Computed values

HgGa2Te4 [I-4]
functional: GGA-PBE
hole effective mass m_h* harmonically averaged over directions: 0.160 m_e

Cu2InAlO4 [P2/m]
functional: HSE
computed energy gap: 2.5 eV

LiPd7 [Fm-3m]
functional: GGA-PBEsol
Poisson's ratio from the Hill-averaged bulk and shear moduli: 0.350
polycrystalline P-wave velocity: 4.825 km s⁻¹
transverse sound velocity v_t of the polycrystalline aggregate: 2.319 km s⁻¹
Debye characteristic temperature from elastic data: 320.4 K

LaBiCuS4 [I4mm], at 15 GPa
functional: GGA-PBEsol
unit-cell parameter a: 4.081 Å
unit cell dimension c: 15.03 Å
density: 7.158 g cm⁻³
mean nearest-neighbor separation: 2.417 Å
⟨d⟩ from the Bi site to its 9 NNs: 2.863 Å

LiInTe2 [R3m]
functional: GGA-PBEsol
remark: without LO-TO splitting
maximum zone-center phonon frequency (no LO-TO splitting): 383 cm^-1

W4SSe7 [P3m1]
functional: GFN1-xTB (tight binding)
mean atomic volume: 19 Å³/atom

Tl2SnSe3 [P-1]
functional: DFT-LDA
remark: doubtful: it includes the strain energy of another functional's geometry
heat of formation: -0.3 eV per atom

alpha-VSO5 [P4/n], antiferromagnetic order between adjacent (100) planes
functional: GGA-PBEsol
mean atomic volume: 11 Å³/atom
measured: VSO5 (P4/n): volume 11.48 Å³/atom (diffraction)

Ba3ZrTi2O9 [Pmm2], (001) in-plane biaxial strain of +1.2%
functional: rigid-ion Morse (force field)
remark: doubtful
E(ε) − E(0): 3.643 meV atom⁻¹
average in-plane stress (σ_xx + σ_yy)/2 (tensile > 0): 3.507 GPa

Al6N2As3Sb [P3m1]
functional: PET-MAD-S 1.6 (machine-learned potential)
shear modulus (VRH average): 30.44 GPa
polycrystalline Young's modulus (Hill): 81.25 GPa
second-order elastic constant C11: 107.2 GPa
second-order elastic constant C12: 71.19 GPa
second-order elastic constant C13: 52.18 GPa
second-order elastic constant C33: 181.8 GPa

Cd3Hg3Be5ZnS12 [P31m]
functional: r²SCAN
hole effective mass m_h* harmonically averaged over directions: 0.479 m_e

Hf2TaC3 [P-3m1]
functional: SevenNet-l3i5 (machine-learned potential)
heat of formation: -0.9 eV per atom

KLaZr2O6 [Pmma], -1.5% biaxial strain in the (001) plane
functional: GGA-PBE
remark: doubtful
hole effective mass m_h* harmonically averaged over directions: 2.703 m_e

Ta2HfN3 [P-6m2]
functional: LAK
average DOS within approximately ±0.4 eV of the Fermi level: 0.343 states/eV per atom

HfVSe4 [P-3m1], (0001) in-plane biaxial strain of +1%
functional: PBE+D3(BJ)
net magnetic moment μ: 0.2 μB per atom

YSc3AlN5 [Cm]
functional: GGA-PBE
mean atomic volume: 12 Å³/atom

SiC [P-6m2]
functional: DFT-LDA
mean atomic volume: 9 Å³/atom
measured: SiC (R3m): volume 10.35 Å³/atom (diffraction)

HfSi5Ge6 [Cm]
functional: r²SCAN
⟨d⟩ from the Hf site to its 4 NNs: 2.678 Å

PbSi5Ge4C2 [Cm], under biaxial strain of +1.5% in the (001) plane, other dimensions fixed
functional: GGA-PBEsol
average DOS within approximately ±0.4 eV of the Fermi level: 0.136 states/eV per atom
E(ε) − E(0): 5.382 meV atom⁻¹
average in-plane stress (σ_xx + σ_yy)/2 (tensile > 0): 3.063 GPa

Ca2SnTiO6 [P4/mmm]
functional: GGA-PBEsol
mean atomic volume: 12 Å³/atom

Y2CdS4 thiospinel
functional: PBE0
computed energy gap: 2.8 eV

CuCo7 [Cmm2]
functional: EAM (force field)
remark: without LO-TO splitting
maximum zone-center phonon frequency (no LO-TO splitting): 316 cm^-1

Li3Cd [Fm-3m]
functional: vdW-DF2
second-order elastic constant C44: 22.84 GPa
Poisson's ratio from the Hill-averaged bulk and shear moduli: 0.366

PbHg6S7 [R3m]
functional: DFT-LDA
mean atomic volume: 25 Å³/atom